At the r²SCAN+rVV10 level, K2Mg2O3 (space group P21/c) shows an average volume per atom of 14.8 A^3/atom.

Experiment gives BiSeI (Pnma) a volume of 32.34 Å³/atom (293 K, diffraction). At the r²SCAN+rVV10 level, BiSeI (bismuth selenide iodide) (space group P21/m, monoclinic) shows an average volume per atom of 36.1 A^3/atom.

According to r2SCAN, BeSbAs (space group Pna21, orthorhombic) has an average volume per atom of 22.8 A^3/atom.

At the r2SCAN level, Si6XeO12 (space group R-3, rhombohedral) shows an average volume per atom of 17.1 A^3/atom.

According to HSE06+D3, ZrS2 (zirconium disulphide) (space group P-3m1, trigonal) has an average volume per atom of 21.4 A^3/atom.

At the r2SCAN level, K3NbSe4 (space group I-43m, cubic) shows an average volume per atom of 32.5 A^3/atom.

According to r²SCAN+rVV10, Bi2SnSe4 (space group R-3m) has an average volume per atom of 28.4 A^3/atom.

According to r²SCAN+rVV10, La2C2Cl (space group C2/c, monoclinic) has an average volume per atom of 20.7 A^3/atom.

At the r²SCAN+rVV10 level, CoCu2Be2 (space group I4/mmm, tetragonal) shows an average volume per atom of 9.4 A^3/atom.

As measured, KY(TeO3)2 (Pnma) has a volume of 17.39 Å³/atom (298 K, diffraction). At the r2SCAN level, KY(TeO3)2 (space group Pnma, orthorhombic) shows an average volume per atom of 17.6 A^3/atom.

According to r2SCAN, AgRhS2 (space group P21/m, monoclinic) has an average volume per atom of 19.3 A^3/atom.

According to r2SCAN, Mg2AlB4 (space group Immm, orthorhombic) has an average volume per atom of 10.4 A^3/atom.

At the r²SCAN+rVV10 level, PdZr2Se2S4 (space group R-3m, rhombohedral) shows an average volume per atom of 22.7 A^3/atom.

Measurements on TlAuCl4 (C2/c) find a volume of 28.26 Å³/atom (diffraction). According to r²SCAN+rVV10, TlAuCl4 (thallium tetrachloroaurate) (space group P-1, triclinic) has an average volume per atom of 27.2 A^3/atom.

According to r2SCAN, chalcopyrite AgFeSe2 has an average volume per atom of 24.0 A^3/atom.

At the r²SCAN+rVV10 level, AgWO3(OH)·H2O (space group P21, monoclinic) shows an average volume per atom of 9.8 A^3/atom.